First-principles data

siderite (iron carbonate) in R-3c; revPBE; calculated smallest valence-to-conduction band separation at the same k-point 0.46 eV
matlockite-type lanthanum oxychloride; DFT-PBEsol; a-axis lattice constant 4.072 Å; unit-cell edge length c 6.844 Å [experimental value: a = 4.12, c = 6.882 Å (298 K, X-ray powder diffraction)]
smithsonite (zinc carbonate); DFT-HSE06; calculated E_gap 5.8 eV
half-Heusler hafnium nickel tin; rev-vdW-DF2; C33 250 GPa; C44 74.8 GPa; C66 74.8 GPa
B2 HfRu in Pm-3m; r2SCAN-L; a-axis lattice constant 3.242 Å [experimental value: a = 3.225 Å (diffraction)]
Tl6SI4 in P4/mnc; RPBE (remark: it relaxed far from the starting structure); heat of formation -0.7 eV atom⁻¹ [experimental value: formation enthalpy = -595 kJ/mol (at 298 K, by electromotive force measurements)]
Heusler Ni2TiGa in Fm-3m; optB86b-vdW; atomic volume 13 A^3/atom [experimental value: volume = 12.71 Å³/atom (diffraction)]
NaInTe2 in I4/mcm; DFT-PBEsol; heat of formation -0.6 eV atom⁻¹
α-germanium monosulfide, r2SCAN+rVV10 optimized structure; evGW0; calculated E_gap 1.9 eV [experimental value: band gap = 1.59 eV (single crystal, room-temperature absorption)]
Cr2AlC MAX phase in P63/mmc; MS2; atomic volume 11 A^3/atom
β-triniobium octabromide; BLYP (remark: it relaxed far from the starting structure); a-axis lattice constant 7.323 Å; unit-cell edge length c 72.672 Å [experimental value: a = 7.08, c = 38.975 Å (β)]
Li2ZrF6 in P-31m; PBE0; atomic volume 11 A^3/atom [experimental value: volume = 11.09 Å³/atom (diffraction)]
scheelite-type CaMoO4 in I41/a; r2SCAN+D3; highest Γ-point phonon frequency including LO-TO splitting 921 cm⁻¹
α-zirconium in P6_3/mmc; r2SCAN+D4; a-axis lattice constant 3.240 Å; unit-cell edge length c 5.146 Å [experimental value: a = 3.23, c = 5.133 Å (hcp, 298 K)]
Ge1 Li2 O5 Ti1 in P4/nmm; r2SCANh; atomic volume 11 A^3/atom
sodium borohydride (NaBH4) in P4_2/nmc; BLYP; heat of formation -0.4 eV atom⁻¹ [experimental value: NaBH4 (Fm-3m): formation enthalpy = -188.6 kJ/mol (298 K)]
Cs1 Se3 Y1 Zn1 in Cmcm, r2SCAN+rVV10 optimized structure; DFT-HSE06; calculated E_gap 3.0 eV [experimental value: optical gap = 2.29 eV (orthorhombic, (001) face)]
AgNbO3 in Pbcm; revPBE; atomic volume 13 A^3/atom [experimental value: volume = 12.15 Å³/atom (292 K, diffraction)]
bowieite (rhodium(III) sulfide); vdW-DF2; heat of formation -0.5 eV atom⁻¹ [experimental value: formation enthalpy = -0.504 eV/atom (orthorhombic, 298 K)]
Mo1 O7 Te1 Zn2 in P2_1; r2SCAN+rVV10, corrected for spin-orbit coupling; heat of formation -1.7 eV atom⁻¹
rock-salt NaCl in Fm-3m; DFT-PBE; total (electronic + ionic) dielectric constant 7 [experimental value: static permittivity = 5.9 (rocksalt, at 1 kHz)]
face-centered cubic gold; rev-vdW-DF2; orientation-averaged shear modulus G 20.2 GPa; aggregate Young's modulus 58.2 GPa; polycrystalline Poisson's ratio ν 0.437; C11 168 GPa; C12 146 GPa; C13 146 GPa [experimental value: shear modulus = 27 GPa, Young's modulus = 78 GPa (isotropic), Poisson's ratio = 0.42 (fcc), C11 = 192.44 GPa (single crystal, 296.5 K), C12 = 157 GPa (single crystal, 298 K, adiabatic)]
tetratitanium heptoxide (Ti4O7) in P-1; PBE0; calculated E_gap 2.2 eV [experimental value: Ti4O7 (phase not stated): optical gap = 0.25 eV (low-temperature phase, approximate, optical absorption onset)]
B6 Ba2 H4 O13 in P2_1; DFT-PBEsol; atomic volume 10 A^3/atom [experimental value: volume = 9.86 Å³/atom (296 K, diffraction)]